At the rev-vdW-DF2 level, molybdenum monoboride [#141] shows a formation energy per atom of -0.51 eV per atom. As measured, it has a formation enthalpy of -103.9 kJ/mol (powder, 298 K).
According to DFT (PBE), HgZnCd4Se2Te4 [#156] (remark: doubtful: it includes the strain energy of another functional's geometry) has a formation energy per atom of -0.38 eV per atom.
At the PBE+U level, Bi8NiFe3O16 [#5] shows a formation energy per atom of -1.54 eV per atom.
According to PET-OMat-S (machine-learned potential), PdFeB2 [#38] has a formation energy per atom of -0.08 eV per atom.
At the PBE+U level, Cr2NiMnO6 [#146] shows a formation energy per atom of -1.97 eV per atom.
At the DFT (PBEsol) level, SnZnEu [#71] shows a formation energy per atom of -0.55 eV per atom.
According to vdW-DF-cx, VTaN2 [#174] (remark: doubtful: it includes the strain energy of another functional's geometry) has a formation energy per atom of -1.51 eV per atom.
According to DFT (PBE), TiZr2S6 [#164] has a formation energy per atom of -1.17 eV per atom.
At the DFT (PBEsol) level, LiPt4PBi2 [P4/mmm] shows a formation energy per atom of -0.19 eV per atom.
According to AM05, Ru2PbBaO6 [#44] has a formation energy per atom of -1.44 eV per atom.
According to PET-OMat-S (machine-learned potential), Mo2TiN3 [#164] has a formation energy per atom of -0.83 eV per atom.
According to rVV10, Sn4Li3Pt [#10] (remark: doubtful: it includes the strain energy of another functional's geometry) has a formation energy per atom of -0.26 eV per atom.
According to DFT-LDA, ScGe2GaS5 [#156] has a formation energy per atom of -0.89 eV per atom.
According to DFT-LDA, ZrHfSrBaO6 [#131] (remark: doubtful: it includes the strain energy of another functional's geometry) has a formation energy per atom of -3.83 eV per atom.
At the r2SCAN meta-GGA level, SiGe5 [#119] shows a formation energy per atom of 0.01 eV per atom.
At the DFT (PBE) level, Co3Tb2Li9As7 [#174] shows a formation energy per atom of -0.56 eV per atom.
According to DFT (PBEsol), W2HfTaN4 [#8] has a formation energy per atom of -1.02 eV per atom.
At the DFT (PBEsol) level, ditungsten carbide [#58] shows a formation energy per atom of -0.08 eV per atom. Experiment gives W2C (phase not stated) a formation enthalpy of -6.3 kcal/mol (298 K, combustion calorimetry).
At the MACE-MPA-0 (machine-learned potential) level, Sn2SiGeO8 [#71] shows a formation energy per atom of -1.97 eV per atom.
At the PET-OMAD-S (machine-learned potential) level, NbTaAsP [#44] shows a formation energy per atom of -0.86 eV per atom.
According to DFT (PBEsol), CoCuSr2O6 [#123] has a formation energy per atom of -1.64 eV per atom.
At the RPBE level, MgSrB8 [#31] (remark: doubtful: it includes the strain energy of another functional's geometry) shows a formation energy per atom of -0.10 eV per atom.
According to LAK, HZO [#166] has a formation energy per atom of -3.81 eV per atom.
According to DFT (PBE), HfAl2BaO6 [#155] (remark: doubtful: it includes the strain energy of another functional's geometry) has a formation energy per atom of -2.79 eV per atom.